First-principles data

MACE-MPA-0 (machine-learned potential) gives ScGa<sub>2</sub>InN<sub>4</sub> (Cmmm, no. 65) a volume per atom of 11 Å^3/atom.

MACE-MPA-0 (machine-learned potential) predicts that AlB2-type NbB<sub>2</sub> (-0.5% uniaxial strain along [0001]) has a volume per atom of 10 Å^3/atom.

TPSS gives GaBNP (P3m1, no. 156) (+2.4% biaxial strain in the (0001) plane) a volume per atom of 12 Å^3/atom.

PET-OMat-S (machine-learned potential) predicts that C54 TiSi<sub>2</sub> (Fddd, no. 70) (-0.75% uniaxial strain along [010]) has a volume per atom of 14 Å^3/atom. As measured, unstrained TiSi2 (Fddd) has a volume of 14.14 Å³/atom (diffraction).

DFT (PBE) predicts that α-quartz SiO<sub>2</sub> (P3<sub>1</sub>21, no. 152) (+1.2% biaxial strain in the (0001) plane) has a volume per atom of 13 Å^3/atom. As measured, unstrained SiO2 (P3221) has a volume of 12.56 Å³/atom (diffraction).

DFT (PBEsol) gives GeSi<sub>2</sub> (P3m1, no. 156) a volume per atom of 21 Å^3/atom.

PET-OMAD-S (machine-learned potential) predicts that L12 Pd<sub>3</sub>Au has a volume per atom of 15 Å^3/atom.

r2SCAN meta-GGA gives HfNbC2 (R-3m) a volume per atom of 12 Å^3/atom.

PBE+rVV10L predicts that NiAs-type PdSb has a volume per atom of 21 Å^3/atom. Experimentally, it has a volume of 20.10 Å³/atom (diffraction).

r2SCAN meta-GGA predicts that Al (I4<sub>1</sub>/amd, no. 141) has a volume per atom of 19 Å^3/atom. When Al (Fm-3m) is measured, the volume is 16.41 Å³/atom (diffraction).

PET-OMAD-S (machine-learned potential) gives Hf<sub>2</sub>Ga (I4/mcm, no. 140) a volume per atom of 19 Å^3/atom. In the lab, it shows a volume of 19.74 Å³/atom (diffraction).

rSCAN gives antifluorite Na<sub>2</sub>Se (+1.5% uniaxial strain along [001]) a volume per atom of 26 Å^3/atom. Experiment gives unstrained Na2Se (Fm-3m) a volume of 26.31 Å³/atom (diffraction).

DFT (PBEsol) predicts that zinc-blende GaP (F-43m, no. 216) has a volume per atom of 20 Å^3/atom. In the lab, it shows a volume of 20.24 Å³/atom (diffraction).

PET-MAD-S 1.6 (machine-learned potential) gives BeZnS<sub>2</sub> (P3m1, no. 156) (+3% biaxial strain in the (0001) plane) a volume per atom of 18 Å^3/atom.

PBE+D2 gives L12 ScAl<sub>3</sub> (Pm-3m, no. 221) (at 10 GPa) a volume per atom of 15 Å^3/atom.

GFN1-xTB (tight binding) predicts that C (Fd-3m, no. 227) (-1.6% biaxial strain in the (001) plane) has a volume per atom of 5 Å^3/atom. Experimentally, unstrained C (Fd-3m) has a volume of 5.67 Å³/atom (323 K, diffraction).

PET-OMAD-S (machine-learned potential) gives wurtzite ZnSe a volume per atom of 22 Å^3/atom. As measured, it has a volume of 22.39 Å³/atom (diffraction).

DFT (PBEsol) predicts that hexagonal Na<sub>3</sub>P (-2% biaxial strain in the (0001) plane) has a volume per atom of 22 Å^3/atom. Measurements on unstrained Na3P (P63/mmc) find a volume of 23.32 Å³/atom (165 K, diffraction).

Stillinger-Weber (force field) predicts that cubic CdSe (F-43m, no. 216) (+0.8% biaxial strain in the (111) plane) has a volume per atom of 28 Å^3/atom. When unstrained CdSe (P63mc) is measured, the volume is 28.05 Å³/atom (diffraction).

r2SCAN meta-GGA predicts that antifluorite Rb<sub>2</sub>Se (-0.75% biaxial strain in the (001) plane) has a volume per atom of 43 Å^3/atom. Measurements on unstrained Rb2Se (Fm-3m) find a volume of 42.97 Å³/atom (diffraction).

DFT (PBE) gives T2-MgAl<sub>2</sub>C<sub>2</sub> (P-3m1, no. 164) (+1% uniaxial strain along [11-20]) a volume per atom of 12 Å^3/atom. When unstrained MgAl2C2 (P-3m1) is measured, the volume is 11.49 Å³/atom (298 K, diffraction).

PET-OMat-S (machine-learned potential) gives hcp Hf (+2% biaxial strain in the (0001) plane) a volume per atom of 23 Å^3/atom. In experiments on unstrained Hf (P63/mmc), the volume is 22.35 Å³/atom (diffraction).

DFT (PBEsol) gives C15 ZrZn<sub>2</sub> (Fd-3m, no. 227) (-2% uniaxial strain along [001]) a volume per atom of 16 Å^3/atom. In experiments on unstrained ZrZn2 (Fd-3m), the volume is 16.86 Å³/atom (diffraction).

DFT (PBE) gives cubic HgTe (F-43m, no. 216) a volume per atom of 37 Å^3/atom. As measured, it has a volume of 33.50 Å³/atom (diffraction).